Relaxed structures from a DFT study of Rh on La's site in LaAlO3 (R-3c)

They can include metastable forms and reference structures, such as a clean host or a free molecule. Learned potentials proposed many of the starting structures, and made any amorphous part.

A periodic cell (40 Al, 39 La, 120 O and 1 Rh atoms), relaxed in r2SCAN:
200
Lattice="-2.6844 -4.6495 13.1107 8.0532 7.7492 8.7405 -13.4219 1.5498 4.3702" pbc="T T T"
La -5.374 0.032 3.274
O -2.898 0.016 3.29
O -1.328 2.301 3.278
O 1.432 2.52 3.269
Al -8.074 1.579 4.374
Al -2.658 1.559 4.351
La -2.677 -1.45 5.43
La -5.352 3.113 5.448
O -2.591 3.15 5.443
La -0.036 3.067 5.4
O 2.868 3.156 5.424
O -6.832 0.671 5.501
O -4.138 0.939 5.452
O -9.533 1.001 5.471
O -1.48 0.746 5.573
O 1.303 1.032 5.595
Al -10.658 0.011 6.516
Al -0.008 0.058 6.517
Al -5.374 0.016 6.552
Al 2.67 4.665 6.552
O -1.239 -0.973 7.597
O -9.306 -0.619 7.611
O -3.933 -0.639 7.605
Rh -12.967 0.76 7.65
La -2.691 1.581 7.637
O -9.35 3.674 7.614
O 1.417 3.729 7.638
O -6.656 3.995 7.639
O -1.274 3.996 7.627
O 4.101 4.013 7.64
O -6.621 -0.908 7.659
O -11.026 1.503 7.728
O -0.166 1.516 7.735
La -8.011 1.588 7.657
O -5.517 1.551 7.673
O -3.966 3.761 7.651
O 2.517 6.195 7.674
La 5.357 6.22 7.652
Al -8.058 -1.529 8.742
Al -2.693 -1.539 8.727
Al -5.376 3.122 8.745
Al -0.01 3.115 8.737
Al -10.798 3.121 8.754
O -13.268 0.144 9.638
O 6.506 7.134 9.702
O -4.139 -2.13 9.822
O -7.919 0.029 9.813
La -5.373 0.019 9.835
O -2.524 0.044 9.773
La -0.011 0.02 9.822
O -9.481 2.21 9.828
O -6.797 2.483 9.839
La -8.072 4.666 9.834
O -5.243 4.688 9.809
La -2.696 4.657 9.83
O 0.141 4.694 9.796
La 2.679 4.667 9.831
O 1.219 7.161 9.826
O -1.449 -2.437 9.876
La -10.707 0.032 9.894
O -4.117 2.236 9.857
O 1.248 2.237 9.869
O -1.433 2.514 9.86
O 3.881 6.843 9.878
O -1.459 6.872 9.876
Al -5.377 -3.082 10.928
Al -8.059 1.566 10.925
Al -2.69 1.568 10.921
Al 2.666 1.56 10.923
Al -5.376 6.215 10.924
Al -0.005 6.214 10.923
Al 5.377 6.262 10.915
O -3.922 -3.749 11.934
La -8.042 -1.548 12.035
La -2.706 -1.531 12.022
O -9.325 0.639 12.012
O -3.959 0.641 11.99
O 1.411 0.643 12.018
O -12.016 0.852 11.958
O -6.64 0.907 11.999
O -1.27 0.9 11.992
La -10.761 3.119 12.015
O -8.214 3.101 12.032
La -5.371 3.104 12.015
La -0.005 3.107 12.013
O 2.547 3.101 12.042
O -6.631 5.293 12.027
O -1.249 5.275 12.023
O -3.938 5.542 11.978
O 1.448 5.563 11.979
La -2.686 7.753 11.966
La -13.43 -1.553 12.079
O -10.882 -1.566 12.057
O -5.522 -1.555 12.051
O -0.161 -1.56 12.054
O -2.844 3.09 12.062
O 4.175 5.278 12.053
O -5.469 7.731 12.08
O -0.171 7.738 12.064
Al -10.752 0.009 13.116
Al -5.38 0.018 13.11
Al -0.014 0.012 13.112
Al -8.07 4.661 13.112
Al -2.693 4.665 13.111
Al 2.696 4.667 13.113
Al -2.735 -4.615 13.151
O -2.599 -2.996 14.094
La -10.737 -3.08 14.208
O -7.915 -3.062 14.173
O -9.494 -0.867 14.233
O -4.118 -0.83 14.219
O -12.187 -0.614 14.204
O -6.811 -0.593 14.211
O -1.432 -0.608 14.209
La -2.697 1.536 14.203
O -10.623 1.583 14.165
La -8.068 1.561 14.202
O -5.225 1.602 14.163
O 0.125 1.59 14.176
La 2.666 1.563 14.212
O -6.804 3.773 14.218
O -1.449 3.793 14.245
O 3.908 3.757 14.246
O -9.484 4.028 14.213
O 1.238 4.046 14.189
O -4.123 4.069 14.223
O -7.912 6.217 14.211
La -5.419 6.192 14.153
La 0.025 6.203 14.188
O 2.812 6.232 14.178
O -2.556 6.272 14.155
La -5.324 -3.088 14.262
O -4.229 8.463 14.401
Al -2.708 -1.569 15.312
Al -13.433 -1.539 15.324
Al -8.064 -1.534 15.297
Al -5.385 3.116 15.295
Al -0.003 3.119 15.29
O -11.989 -2.193 16.349
O -6.529 7.2 16.313
O -14.657 -2.504 16.444
O -9.327 -2.469 16.381
O -6.659 -2.187 16.373
La -10.755 0.006 16.402
O -8.224 -0.003 16.424
La -5.368 -0.011 16.381
O -2.828 0.03 16.397
La -0.022 0.024 16.394
O -6.646 2.189 16.372
O -1.276 2.23 16.395
O -9.331 2.446 16.365
O -3.957 2.472 16.37
O 1.422 2.457 16.351
La -8.106 4.628 16.378
La -2.65 4.589 16.388
O 5.198 4.624 16.441
O -5.553 4.655 16.425
O -0.15 4.66 16.407
La 2.688 4.667 16.389
O -3.947 6.836 16.39
Al -8.065 1.564 17.481
Al -2.697 1.559 17.486
Al 2.67 1.564 17.484
Al -5.421 6.137 17.526
O -10.575 -1.507 18.537
O -2.563 3.145 18.541
O 2.814 3.147 18.527
O -7.907 3.155 18.53
La -13.517 -1.506 18.61
O -12.176 0.677 18.6
O -6.808 0.698 18.602
O -1.44 0.676 18.591
O -4.125 0.943 18.574
O -9.49 0.959 18.596
O 1.242 0.962 18.581
La -5.387 3.078 18.582
La 0.001 3.116 18.586
O -4.152 5.348 18.622
O 1.23 5.322 18.612
O -1.46 5.596 18.552
O -6.839 5.657 18.575
Al -10.76 0.003 19.665
Al -5.38 0.013 19.666
Al -8.072 4.675 19.667
Al -2.695 4.665 19.671
O -6.622 4.01 20.712
O -1.249 4.01 20.716
O -10.911 1.524 20.807
O -5.52 1.549 20.781
La -2.687 1.546 20.754
La -8.07 1.554 20.756
O -9.315 3.71 20.755
O -3.942 3.732 20.767
O 1.43 3.726 20.762
Al -5.381 3.109 21.843
Al -0.008 3.116 21.856
O -6.814 2.494 22.934
O -5.244 4.683 22.918
O -9.494 2.238 22.989
La -8.079 4.664 22.956

A periodic cell (40 Al, 39 La, 120 O and 1 Rh atoms, charge +2, atomic moments summing to 1.8 μB), relaxed in r2SCAN:
200
Lattice="-2.6844 -4.6495 13.1107 8.0532 7.7492 8.7405 -13.4219 1.5498 4.3702" pbc="T T T"
O -0.005 0.564 2.48
O -2.872 0.15 3.065
O 1.375 2.568 3.332
Rh -0.003 -0.481 3.953
Al -2.68 1.548 4.31
Al -8.053 1.544 4.362
O -1.266 0.569 5.198
O -9.369 0.617 5.359
O -6.688 0.683 5.378
O -3.979 0.654 5.422
La -0.012 3.107 5.434
La -5.38 3.09 5.462
O -2.632 2.935 5.64
O 2.631 2.939 5.643
O -8.087 2.99 5.614
Al -10.752 0.064 6.532
Al -5.376 0.002 6.561
Al -0.006 0.022 6.627
Al -2.675 4.635 6.553
Al 2.657 4.638 6.554
O -10.567 1.705 7.432
O -0.014 1.673 7.428
O -5.36 1.651 7.51
La -8.063 1.549 7.649
La 5.325 6.163 7.629
O -9.447 -0.687 7.741
O -6.737 -0.657 7.715
O -4.055 -0.692 7.734
O -1.363 -0.646 7.687
La -2.744 1.566 7.689
O -6.701 3.989 7.707
O -4.012 3.967 7.73
O -1.334 4.004 7.729
O 1.345 3.986 7.748
O 4.028 3.992 7.737
O -9.373 4.024 7.765
Al -2.696 -1.546 8.732
Al -10.755 3.1 8.679
Al -5.382 3.102 8.742
Al -0.008 3.106 8.733
O -12.169 2.129 9.571
O 6.665 6.841 9.626
O -6.743 2.224 9.746
O -1.352 2.214 9.74
O 1.319 2.19 9.745
O -4.042 6.845 9.704
O 3.994 6.803 9.727
O 1.326 6.867 9.744
O -4.02 -2.446 9.775
O -1.346 -2.424 9.751
La -10.663 -0.002 9.841
La -5.396 0.005 9.827
O -9.454 2.202 9.789
O -4.048 2.21 9.771
La -8.059 4.64 9.824
La -2.688 4.656 9.827
La 2.674 4.659 9.838
O -1.358 6.866 9.759
La -0.002 0.013 9.853
O -13.42 -0.099 9.969
O -8.057 -0.108 9.986
O -2.689 -0.091 9.953
O -5.374 4.529 9.982
O -0.009 4.538 10
Al -5.364 -3.095 10.946
Al 2.666 1.543 10.927
Al -8.059 1.556 10.933
Al -2.691 1.555 10.921
Al -5.374 6.184 10.894
Al 0.003 6.199 10.925
Al 5.375 6.256 10.904
O -10.761 -1.431 11.849
O -5.403 -1.431 11.849
O 0.014 -1.431 11.846
O -5.377 7.853 11.757
O -8.07 3.212 11.871
O -2.679 3.208 11.87
O 2.667 3.201 11.861
O 0.004 7.86 11.852
La -8.05 -1.561 12.03
La -2.697 -1.511 11.963
La -5.377 3.097 12.017
La -0.008 3.1 12.02
La -2.646 7.729 11.995
La 2.681 7.742 12.025
O -12.067 0.923 12.066
O -9.386 0.872 12.106
O -6.702 0.903 12.1
O -4.016 0.864 12.104
O -1.345 0.874 12.088
O 1.332 0.886 12.106
La -10.692 3.123 12.057
O -6.699 5.531 12.108
O -1.337 5.546 12.123
O 1.359 5.538 12.087
O 4.075 5.497 12.113
O -4.017 5.553 12.078
O -3.98 -3.682 12.224
Al -5.375 9.141 13.001
Al -10.739 -0.001 13.108
Al -5.364 -0.021 13.109
Al -0.017 -0.021 13.111
Al 2.674 4.636 13.107
Al -8.037 4.652 13.123
Al -2.701 4.668 13.115
O -3.99 8.399 13.995
O -3.986 -1.04 14.089
O -1.406 -1.024 14.085
O -12.097 -0.887 14.103
O -9.404 -0.905 14.116
O -6.71 -0.882 14.132
O -6.722 3.718 14.121
O 1.32 3.748 14.113
O 4 3.749 14.139
O -9.406 3.779 14.13
O -4.045 3.766 14.106
O -1.362 3.776 14.142
La -10.728 -3.097 14.202
La -5.424 -3.116 14.222
La -8.051 1.543 14.192
La 2.67 1.546 14.198
La -2.695 1.611 14.164
La -5.368 6.232 14.182
La -0.001 6.21 14.202
La 5.283 6.19 14.212
O -8.03 -3.215 14.366
O -10.74 1.437 14.355
O -5.318 1.405 14.372
O -0.052 1.416 14.367
O -7.994 6.081 14.412
O -2.744 6.097 14.406
O 2.678 6.088 14.351
Al -13.438 -1.537 15.314
Al -8.066 -1.544 15.304
Al -5.37 3.11 15.291
Al -0.003 3.101 15.3
Al -2.693 -1.389 15.407
O -8.078 0.126 16.22
O -2.702 0.221 16.193
O -5.396 4.827 16.185
O 0.007 4.764 16.23
O 5.369 4.755 16.236
O -4.068 -2.091 16.445
La -10.746 -0.006 16.392
La -5.417 0.018 16.404
La 0.031 0.023 16.408
La -8.107 4.604 16.379
La -2.637 4.626 16.383
La 2.669 4.641 16.401
O -12.102 -2.224 16.46
O -9.416 -2.205 16.461
O -6.743 -2.17 16.508
O -9.4 2.448 16.464
O -6.702 2.437 16.474
O 1.35 2.443 16.472
O 4.037 2.434 16.476
O -4.029 2.511 16.485
O -1.334 2.474 16.496
O -6.632 7.297 16.488
O -4.112 7.287 16.485
O -14.825 -2.131 16.579
Al -8.067 1.545 17.479
Al 2.691 1.541 17.48
Al -2.693 1.58 17.487
Al -5.379 6.124 17.482
Al -0.003 6.193 17.477
O -6.745 5.343 18.448
O -6.727 0.631 18.496
O -1.366 0.644 18.487
O 1.324 0.648 18.488
O -12.108 0.659 18.505
O -9.416 0.661 18.479
O -4.046 0.67 18.472
O -4.027 5.323 18.457
O -1.339 5.311 18.503
O 1.346 5.303 18.489
La -13.381 -1.559 18.588
La -5.374 3.074 18.576
La -0.001 3.109 18.581
O -8.053 2.986 18.722
O -2.689 2.992 18.752
O 2.719 2.985 18.757
Al -10.742 0.007 19.667
Al -8.063 4.646 19.651
Al -2.686 4.652 19.669
O -10.738 1.673 20.585
O -5.366 1.661 20.585
O -0.025 1.66 20.583
La -8.063 1.531 20.75
La -2.684 1.54 20.767
O -6.697 4.006 20.807
O -4.038 4.008 20.847
O -1.34 4.008 20.849
O 1.351 3.971 20.84
La -5.366 6.168 20.81
Al -5.379 3.091 21.842
Al -0.011 3.088 21.847
O -9.417 2.173 22.844
La -8.062 4.654 22.878
O -5.425 4.554 23.107

A periodic cell (40 Al, 40 La and 120 O atoms), relaxed in r2SCAN:
200
Lattice="-2.6844 -4.6495 13.1107 8.0532 7.7492 8.7405 -13.4219 1.5498 4.3702" pbc="T T T"
Al 0.001 0 0
O -2.744 0.098 3.139
La -5.366 0 3.281
La 0.003 0 3.281
O 1.387 2.486 3.336
O -1.294 2.363 3.361
Al -8.052 1.55 4.37
Al -2.683 1.55 4.369
O -6.756 0.616 5.407
O -1.387 0.615 5.405
O -9.441 0.739 5.379
O -4.072 0.738 5.379
O 1.297 0.738 5.38
La -5.368 3.102 5.46
La -0.001 3.101 5.46
O -7.99 3.003 5.599
O -2.622 3.001 5.601
O 2.747 3.003 5.6
Al -10.737 0.001 6.555
Al -5.368 0.001 6.555
Al 0.001 0.001 6.556
Al -2.683 4.65 6.556
Al 2.686 4.651 6.556
O -10.799 1.649 7.51
O -5.429 1.648 7.511
O -0.061 1.649 7.51
O -6.663 -0.736 7.732
O -1.295 -0.737 7.731
O -9.349 -0.614 7.705
O -3.98 -0.614 7.704
La -8.05 1.551 7.65
La -2.68 1.551 7.652
O -9.35 3.914 7.729
O -3.983 3.915 7.728
O 1.385 3.915 7.726
O -6.668 4.034 7.708
O -1.3 4.033 7.71
O 4.068 4.033 7.71
La 5.371 6.198 7.65
Al -8.053 -1.549 8.741
Al -2.684 -1.549 8.741
Al -10.737 3.101 8.74
Al -5.368 3.101 8.74
Al 0.001 3.101 8.74
O -4.073 -2.362 9.749
O -1.388 -2.485 9.777
La -10.739 0.002 9.828
La -5.369 0.002 9.831
La 0 0 9.829
O -9.439 2.167 9.775
O -4.068 2.167 9.773
O 1.303 2.167 9.771
O -6.754 2.286 9.751
O -1.383 2.286 9.753
La -8.052 4.652 9.829
La -2.685 4.651 9.829
La 2.683 4.651 9.829
O -1.383 6.816 9.773
O 3.984 6.815 9.774
O 1.3 6.937 9.752
O 6.667 6.936 9.751
O -13.359 -0.097 9.971
O -7.991 -0.097 9.971
O -2.622 -0.098 9.971
O -5.307 4.551 9.971
O 0.063 4.552 9.971
Al -5.368 -3.099 10.925
Al -2.683 1.549 10.925
Al -8.052 1.551 10.925
Al 2.686 1.55 10.926
Al -5.368 6.199 10.925
Al 0.001 6.2 10.925
Al 5.37 6.199 10.925
O -10.797 -1.451 11.879
O -5.43 -1.452 11.881
O -0.06 -1.452 11.881
O -8.113 3.199 11.879
O -2.745 3.198 11.879
O 2.625 3.198 11.88
O -5.428 7.848 11.88
O -0.06 7.847 11.881
La -8.05 -1.551 12.021
La -2.68 -1.551 12.022
La -13.42 -1.55 12.02
La -10.734 3.1 12.02
La -5.365 3.099 12.021
La 0.004 3.098 12.02
La -2.682 7.748 12.021
O -3.98 -3.715 12.075
O -9.348 0.814 12.101
O -3.981 0.814 12.1
O 1.387 0.816 12.098
O -12.033 0.936 12.075
O -6.666 0.935 12.076
O -1.298 0.934 12.077
O -6.669 5.465 12.097
O -1.299 5.464 12.097
O 4.071 5.464 12.099
O -3.985 5.582 12.079
O 1.385 5.582 12.078
Al -10.736 0.001 13.11
Al -5.367 0 13.11
Al 0.001 0.001 13.11
Al -8.052 4.649 13.111
Al -2.683 4.649 13.11
Al 2.685 4.65 13.111
O -9.44 -0.935 14.146
O -4.07 -0.934 14.146
O -12.126 -0.812 14.119
O -6.757 -0.812 14.12
O -1.384 -0.815 14.121
O -6.749 3.717 14.141
O -1.382 3.717 14.141
O 3.986 3.717 14.143
O -9.435 3.834 14.124
O -4.067 3.834 14.124
O 1.301 3.834 14.123
O -4.07 8.365 14.145
La -10.74 -3.099 14.2
La -5.369 -3.098 14.201
La -2.685 1.55 14.199
La -8.052 1.551 14.201
La 2.685 1.55 14.201
La -5.371 6.2 14.199
La -0.001 6.2 14.201
La 5.368 6.199 14.2
O -7.991 -3.197 14.341
O -2.621 -3.197 14.341
O -10.675 1.452 14.341
O -5.306 1.452 14.341
O 0.063 1.452 14.341
O -7.99 6.101 14.342
O -2.621 6.102 14.34
O 2.747 6.102 14.341
Al -13.42 -1.549 15.295
Al -8.052 -1.55 15.296
Al -2.683 -1.549 15.296
Al -5.367 3.1 15.296
Al 0 3.1 15.296
O -8.115 0.098 16.251
O -2.745 0.098 16.251
O -5.43 4.748 16.25
O -0.06 4.748 16.251
O 5.308 4.748 16.25
O -12.033 -2.164 16.445
O -6.664 -2.165 16.446
La -10.735 0.001 16.391
La -5.365 -0.001 16.392
La 0.003 0.002 16.391
O -9.352 2.483 16.449
O 1.384 2.483 16.449
La -8.048 4.648 16.392
La 2.685 4.649 16.391
La -2.683 4.651 16.39
O -6.666 7.134 16.447
O -14.716 -2.286 16.472
O -9.347 -2.287 16.471
O -6.668 2.365 16.467
O -1.301 2.367 16.468
O 4.07 2.365 16.467
O -3.985 2.483 16.45
O -3.981 7.013 16.47
Al 2.686 1.55 17.48
Al -8.052 1.551 17.481
Al -2.683 1.551 17.481
Al -5.367 6.2 17.481
O -12.121 0.617 18.514
O -6.751 0.618 18.512
O -1.381 0.618 18.512
O -9.437 0.736 18.493
O -4.066 0.734 18.495
O 1.302 0.735 18.495
O -4.069 5.266 18.514
O 1.298 5.266 18.516
O -6.754 5.386 18.492
O -1.387 5.386 18.491
La -13.42 -1.55 18.572
La -5.369 3.1 18.57
La -0.001 3.099 18.57
O -7.989 3.003 18.711
O -2.62 3.002 18.712
O 2.747 3.002 18.71
Al -10.736 0 19.666
Al -2.684 4.65 19.666
Al -8.052 4.65 19.666
O -10.799 1.647 20.621
O -5.429 1.648 20.62
O -0.061 1.649 20.62
La -8.05 1.549 20.762
La -2.682 1.549 20.762
O -3.982 3.914 20.84
O 1.389 3.913 20.84
O -6.668 4.033 20.819
O -1.298 4.034 20.817
Al -5.368 3.099 21.852
Al 0.002 3.1 21.851
O -9.434 2.168 22.882
O -6.752 2.285 22.864
La -8.055 4.649 22.939
O -5.307 4.552 23.082

A periodic cell (40 Al, 39 La, 120 O and 1 Rh atoms, charge +4), relaxed in r2SCAN:
200
Lattice="-2.6844 -4.6495 13.1107 8.0532 7.7492 8.7405 -13.4219 1.5498 4.3702" pbc="T T T"
O -1.236 1.974 3.165
O -2.868 -0.001 3.274
Rh -0.874 -0.003 3.278
O 1.421 2.431 3.33
Al -8.063 1.566 4.389
Al -2.763 1.611 4.411
O -1.257 0.533 5.184
O -6.715 0.677 5.402
O -2.431 3.072 5.447
O -3.995 0.873 5.543
O 1.396 0.862 5.51
La -5.399 3.13 5.474
La 0.018 3.106 5.475
O 2.91 3.135 5.506
O -9.455 0.959 5.641
Al 0.04 -0.056 6.533
Al -5.369 -0.009 6.56
Al -2.681 4.647 6.559
Al 2.689 4.672 6.575
O -1.377 -0.838 7.548
O -0.219 1.555 7.532
O -9.44 3.629 7.549
O -6.731 -0.883 7.569
O -12.557 1.548 7.649
O -4.006 3.743 7.573
O 1.368 3.751 7.592
La 5.348 6.209 7.588
O -4.046 -0.704 7.715
O -9.446 -0.539 7.749
La -7.974 1.543 7.656
O -5.515 1.537 7.653
La -2.722 1.548 7.724
O -6.708 3.965 7.698
O -1.326 4.001 7.706
O 4.059 4.038 7.744
Al -8.068 -1.535 8.745
Al -2.697 -1.549 8.748
Al -5.367 3.101 8.742
Al -0.014 3.098 8.718
Al -10.715 3.249 8.846
O -9.471 2.123 9.649
O 1.306 2.184 9.748
O -1.346 -2.41 9.76
O -7.856 -0.015 9.849
O -2.54 0.005 9.825
La -0.014 -0.011 9.839
O -4.057 2.216 9.789
La -2.683 4.647 9.83
O 0.178 4.642 9.827
La 2.645 4.63 9.816
O -5.201 4.665 9.815
O -1.371 6.864 9.791
O 4.049 6.857 9.754
O -4.028 -2.234 9.919
La -10.753 -0.043 9.894
La -5.371 -0.015 9.854
O -6.745 2.443 9.882
O -1.368 2.415 9.857
La -7.994 4.67 9.857
O 1.327 7.095 9.915
O -13.179 -0.124 10.001
O 6.802 7.208 10.11
Al -8.063 1.539 10.906
Al -2.691 1.543 10.932
Al 2.676 1.542 10.931
Al 5.291 6.132 10.886
Al -5.363 6.201 10.945
Al -0.007 6.186 10.925
La -2.675 7.753 11.946
O -5.545 -1.552 12.02
O -0.187 -1.572 12.049
O -10.938 -1.534 11.996
La -8.073 -1.543 12.008
La -2.7 -1.541 12.007
O 1.357 0.643 11.95
O -9.387 0.671 11.953
O -4.008 0.656 11.982
O -8.277 3.11 11.966
La -5.372 3.091 12.011
O -2.855 3.089 12.007
La -0.014 3.083 12.011
O 2.495 3.095 12.012
O -6.685 5.291 11.956
O -1.309 5.287 11.953
O 4.093 5.28 11.974
La 2.6 7.76 12.017
O -4.05 -3.816 12.115
O -12.07 0.938 12.131
O -6.696 0.907 12.078
O -1.325 0.877 12.067
La -10.735 3.094 12.081
O -3.995 5.54 12.067
O 1.382 5.543 12.065
O -5.576 7.739 12.14
O -0.18 7.738 12.069
Al -2.635 -4.594 13.133
Al -10.744 0.007 13.123
Al -5.378 0.011 13.116
Al 0 0.01 13.112
Al -2.675 4.624 13.091
Al 2.684 4.635 13.107
Al -8.048 4.656 13.108
O -2.429 -2.978 14.036
La -5.412 -3.032 14.118
O -9.421 -0.902 14.134
O -6.749 3.737 14.124
O -1.368 3.734 14.134
La -10.74 -3.091 14.191
O -7.87 -3.11 14.219
O -4.079 -0.901 14.199
O -6.745 -0.665 14.245
La -8.055 1.542 14.188
O -5.208 1.548 14.217
La -2.693 1.546 14.186
La 2.686 1.539 14.204
O -10.537 1.552 14.215
O 0.195 1.563 14.19
O 3.991 3.754 14.156
O -4.054 3.985 14.248
O -7.782 6.217 14.231
La -5.331 6.192 14.185
O -2.479 6.154 14.176
La 0.047 6.164 14.187
O 2.851 6.205 14.187
O -3.958 8.445 14.151
O -12.094 -0.654 14.278
O -1.358 -0.594 14.299
O -9.421 4.007 14.257
O 1.315 4.003 14.263
La 5.323 6.124 14.287
Al -2.66 7.599 15.191
Al -13.421 -1.553 15.286
Al -2.644 -1.584 15.254
Al -8.059 -1.544 15.29
Al -5.381 3.12 15.277
Al -0.012 3.102 15.28
O -14.751 -2.483 16.269
O -9.366 -2.447 16.331
O -6.694 2.247 16.345
O -1.355 2.184 16.311
O -5.575 4.748 16.333
O -3.953 6.889 16.342
O -6.65 -2.185 16.439
O -2.912 -0.093 16.431
La -10.74 0.003 16.384
O -8.226 0.007 16.38
La -5.4 0.078 16.371
La 0.004 0.065 16.372
O -4.024 2.44 16.45
O 1.336 2.43 16.444
La -8.076 4.573 16.404
La -2.685 4.578 16.403
La 2.658 4.641 16.401
O 5.193 4.641 16.386
O -0.219 4.671 16.374
O -12.07 -2.234 16.453
O -9.381 2.443 16.456
O -6.607 7.321 16.502
Al -8.062 1.545 17.491
Al -2.695 1.526 17.498
Al 2.675 1.551 17.483
Al -5.328 6.231 17.523
La -13.429 -1.506 18.514
O -6.727 0.635 18.505
O -1.362 0.637 18.511
O -12.101 0.673 18.533
O -4.041 5.245 18.476
O 1.329 5.313 18.497
O -10.549 -1.534 18.553
O -9.415 0.885 18.644
O -4.058 0.902 18.641
O -7.884 3.084 18.583
La -5.38 3.095 18.59
O -2.488 3.082 18.573
La -0.005 3.115 18.581
O 2.852 3.107 18.561
O -6.765 5.539 18.572
O -1.365 5.534 18.627
O 1.323 0.921 18.656
Al -10.753 -0.016 19.664
Al -8.066 4.628 19.663
Al -2.689 4.635 19.663
Al 2.676 4.643 19.658
O -9.392 3.736 20.699
O -4.015 3.751 20.69
O 1.338 3.773 20.692
O -10.94 1.505 20.8
La -8.061 1.548 20.764
O -5.57 1.548 20.774
La -2.703 1.554 20.758
O -0.202 1.563 20.768
O -6.698 3.992 20.805
O -1.338 4.005 20.831
La -5.385 6.187 20.773
Al -5.376 3.104 21.846
Al -0.011 3.106 21.849
O -9.416 2.237 22.925
La -8.061 4.656 22.938
O -5.178 4.655 22.927
O -6.746 2.477 23.031
